First-principles data

crystal  space group  case  method  remark  result  observed
SrMg2Si2(114)  I4/mmm, No. 139  -  DFT (r2SCAN)  -  surface energy γ 0.8 J/m²  -
YAlTe2Cl2  P2/c, No. 13  -  DFT (r2SCAN)  -  V/N 34 Å³ per atom  -
Hf2B2N  P63/mmc  spin-orbit: if heavy  the bands' velocities (r²SCAN, with PBEsol's spin-orbit correction)  -  plasma frequency (r2SCAN, with any SOC correction) 4.91 eV  -
Ba10HgPtV6O24  P3, No. 143  -  r²SCAN+U  -  Debye-averaged speed of sound 2.41 km s⁻¹; fastest elastic wave speed in any crystal direction 4.53 km s⁻¹; min. single-crystal sound speed (all directions) 2.03 km s⁻¹; acoustic impedance Z (polycrystal) 21.7 MRayl; Cahill minimum thermal conductivity κ_min at 300 K 0.64 W/m-K  -
TlCuO  C2/m, No. 12  -  r²SCAN+U  -  modulus of elasticity in shear 7 GPa; E-modulus 20 GPa  -
TlOs3O9  P6/mmm  -  r²SCAN+rVV10  -  magnetic moment 0.0 μ_B/atom  -
TlPO3  P-421c, No. 114  -  DFT (r2SCAN)  -  modulus of elasticity in shear 7 GPa; E-modulus 19 GPa  -
HfZrO  Cmmm, No. 65  -  r²SCANh  -  density 10.09 g/cc; energy above the lowest-energy combination of other phases 107 meV/atom  -
Na3CaCrRe3B8P16  R3m  (11-20) surface, no spin  DFT (r2SCAN)  -  surface energy γ 1.7 J/m²  -
MgSeS  R3m, No. 160  -  MPB, on r²SCAN with the gap of HSE06  the shortest wavelength that was tried  shortest anomalous-dispersion wavelength λ_min of a waveguide 1023 nm  -
Pb3Bi2Te6  C2/m, No. 12  -  r²SCAN+rVV10  -  V/N 35 Å³ per atom  -
TlPb6BiNiSi6O21  R3c, No. 161  -  DFT (r2SCAN)  -  density 6.91 g/cc; energy above the lowest-energy combination of other phases 25 meV/atom; E_coh 5.30 eV atom⁻¹  -
Ba2SrMoO6  P21/c, No. 14  -  r²SCAN+U  -  magnetic moment 0.0 μ_B/atom  -
Ta2BC  Cmcm, No. 63  -  DFT (r2SCAN)  -  V/N 11 Å³ per atom  -
rock-salt VC(100)  Fm-3m, No. 225  -  DFT (r2SCAN)  -  WF 4.3 eV  VC (Fm-3m): work function 3.85 eV (298 K)
LiI  I4/mmm, No. 139  -  r²SCAN+D4  -  calculated energy band gap 4.0 eV  LiI (Fm-3m): optical gap 5.94 eV (lowest exciton peak)